VTiZrN3 (space group P3m1, No. 156) by PET-OMat-S (machine-learned potential) (remark: without LO-TO splitting) -> maximum zone-center phonon frequency (no LO-TO splitting) 562 cm⁻¹
hcp cadmium metal by PET-OMat-S (machine-learned potential) -> volume per atom 23 Å3/atom [experimental value: volume 21.59 Å³/atom (diffraction)]
HfSi2N4 (space group Cc, No. 9) by PBE -> calculated min. direct gap 2.077 eV
ThCN (space group C2/m), -2% biaxial strain in the (100) plane by HSE06 -> calculated min. direct gap 2.588 eV
VNaRb2O4 (space group P21/m, No. 11) by PBE+U -> formation energy per atom -2.3 eV per atom
MoTaVC3 (space group P3m1, No. 156) by SevenNet-l3i5 (machine-learned potential) -> formation energy per atom -0.3 eV per atom
defect chalcopyrite zinc gallium selenide by PBEsol -> volume per atom 24 Å3/atom
GST124, two-dimensional crystal, uniaxially strained by +1% along a shortest lattice vector by LDA -> calculated VBM–CBM gap 0.2 eV
zinc-blende AlP (space group F-43m), on the lattice of GaP by PBE0@PBE -> calculated min. direct gap 4.657 eV [experimental value: unstrained AlP (zincblende, F-43m): smallest direct gap 3.62 eV (300 K, excitonic gap, photoluminescence)]
ordered W0.75Mo0.25S3 (space group P4, No. 75) by PBEsol -> crystallographic density Dx 4.464 g cm⁻³, ⟨dNN⟩ 2.185 angstrom, unit-cell parameter a 5.782 angstrom, cell parameter along the c axis 11.48 angstrom, S-site bond distance averaged over the first neighbor shell 2.256 angstrom
ordered Ga0.75Al0.25N (space group P3m1, No. 156), (0001) in-plane biaxial strain of +1% by LDA -> (0001) out-of-plane strain -0.499 %
ferrous selenide (space group Cmme, No. 67), at p = 2 GPa by LDA -> N(E) within ~0.4 eV of EF 0.602 states/eV per atom, largest atomic spin magnetic moment 1.532 μB